Calculated properties

compound	symmetry	case	method	calculated min. direct gap [eV]	experimental value
In3Ga2Al2P7	R3m	+2.4% biaxial strain in the (10-10) plane	DFT (LDA)	0.640	-
BrGaS	-	nanosheet, on the lattice of CrSBr	hybrid DFT (HSE06)	2.144	-
ZnSiO<sub>3</sub> (zinc metasilicate)	R32, rhombohedral	+1.5% uniaxial strain along [11-20]	HSE06@PBE	5.625	-
macedonite (lead titanate)	-	+1.6% biaxial strain in the (001) plane, other dimensions held	GW (G0W0 from PBE)	3.765	-
CO<sub>8</sub>Si<sub>3</sub>	P3m1, trigonal	-	DFT (r2SCAN)	5.646	-
BaO<sub>6</sub>PbZr<sub>2</sub>	Pmm2, orthorhombic	+1.5% biaxial strain in the (100) plane	hybrid DFT (HSE06)	4.972	-
AlH<sub>3</sub> (aluminum hydride)	Cmcm, orthorhombic	-	PBE+D3(BJ)	3.257	AlH3 (R-3c): optical gap 3.72 eV (powder, UV-vis diffuse reflectance absorption edge)
ClGePSn	-	nanosheet	HSE03	1.634	-
ordered AlAs<sub>0.5</sub>P<sub>0.5</sub>	P3m1, trigonal	+3% biaxial strain in the (10-10) plane	HSE06@PBE	2.350	-
chalcopyrite magnesium silicon nitride	I-42d, tetragonal	+1% uniaxial strain along [110]	HSE06@PBE	4.965	MgSiN2 (Pna21): smallest direct gap 6.35 eV (film, optical transmittance)
B2Nb2SO7	Cm	-	revTPSS	1.265	-
Sb4SeTe5	-	sheet, +1% biaxial strain in its plane	GLLB-SC	1.299	-
SeTeW	-	nanosheet	hybrid DFT (HSE06)	1.822	-
GaO<sub>3</sub>Sc	R32, rhombohedral	+2.4% biaxial strain in the (0001) plane	DFT (LDA)	3.065	-
PtSiZr	F-43m, cubic	-	GW (G0W0 from LDA)	2.494	-
AlLaN<sub>4</sub>Sc<sub>2</sub>	P2/m, monoclinic	on the lattice of YSc2AlN4	r2SCAN0	1.992	-